* trigonal ordered Mg0.5Zn0.5O in P3m1: HSE06@PBE calculated VBM–CBM gap 3.3 eV [experiment: Mg0.5Zn0.5O (alloy, P63mc): band gap = 4.5 eV (film)]
* GaAlN2 in Cm, -1.2% biaxial strain in the (001) plane: HSE06@PBE calculated VBM–CBM gap 4.1 eV